First-principles data

Calculations on ordered Ga₀.₅Al₀.₅Sb (#156) with DFT (PBE) (remark: without LO-TO splitting) yield a highest Γ-point phonon frequency of 305 cm^-1. With MACE-MPA-0 (machine-learned potential), we obtain for Cu4SiCO6 (C2) (remark: without LO-TO splitting) a highest Γ-point phonon frequency of 1462 cm^-1. Calculations on Ba1 Ga1 Li3 Te4 (#215) (fixed Li₃SrGaTe₄ cell) with DFT (PBEsol) (remark: without LO-TO splitting) yield a highest Γ-point phonon frequency of 370 cm^-1. With GFN1-xTB (tight binding), we obtain for hcp Ru (P63/mmc) (remark: without LO-TO splitting) a highest Γ-point phonon frequency of 198 cm^-1. Calculations on ordered Mg₀.₅Cd₀.₅Se (#160) (biaxial ε∥ = +1%, (101̄0) plane) with r2SCAN meta-GGA (remark: without LO-TO splitting) yield a highest Γ-point phonon frequency of 276 cm^-1. With PET-MAD-S 1.6 (machine-learned potential), we obtain for HgZnSeTe (P3m1) (on the lattice of CdZnSeTe) (remark: without LO-TO splitting) a highest Γ-point phonon frequency of 208 cm^-1. Calculations on WMoO6 (P4cc) with SevenNet-0 (machine-learned potential) (remark: without LO-TO splitting) yield a highest Γ-point phonon frequency of 1031 cm^-1. Calculations on ordered K₀.₅Li₀.₅Se (#194) with SevenNet-0 (machine-learned potential) (remark: without LO-TO splitting) yield a highest Γ-point phonon frequency of 270 cm^-1. With DFT (PBE), we obtain for ordered K₁.₅Rb₀.₅CrO₄ (#164) (remark: doubtful; without LO-TO splitting) a highest Γ-point phonon frequency of 948 cm^-1. Calculations on Te-I (+2.25% [11̄00] uniaxial strain) with DFT (PBEsol) (remark: without LO-TO splitting) yield a highest Γ-point phonon frequency of 127 cm^-1. Experimentally, unstrained Te (P3221) has a highest zone-centre phonon of 141 cm⁻¹ (Raman at room temperature). With SevenNet-0 (machine-learned potential), we obtain for lambda-LaBO₃ (under 3 GPa pressure) (remark: without LO-TO splitting) a highest Γ-point phonon frequency of 1337 cm^-1. With BLYP, we obtain for PdTe2 (P-3m1) (at 6 GPa) (remark: without LO-TO splitting) a highest Γ-point phonon frequency of 176 cm^-1. Calculations on hexagonal Na₃Sb (#194) (fixed Na₃Bi cell) with PET-OMat-S (machine-learned potential) (remark: without LO-TO splitting) yield a highest Γ-point phonon frequency of 176 cm^-1. Calculations on beta-tin Ge with PET-MAD-S 1.6 (machine-learned potential) (remark: without LO-TO splitting) yield a highest Γ-point phonon frequency of 151 cm^-1. Experimentally, Ge (diamond, Fd-3m) has a highest zone-centre phonon of 300.7 cm⁻¹ (single crystal, 298 K, Raman scattering). With PET-MAD-S 1.6 (machine-learned potential), we obtain for Cu2 O6 Ti1 W1 (#148) (remark: without LO-TO splitting) a highest Γ-point phonon frequency of 786 cm^-1. Calculations on Ge3 Si2 Sn1 (#119) (biaxial ε∥ = +3%, (001) plane) with DFT-LDA (remark: without LO-TO splitting) yield a highest Γ-point phonon frequency of 375 cm^-1.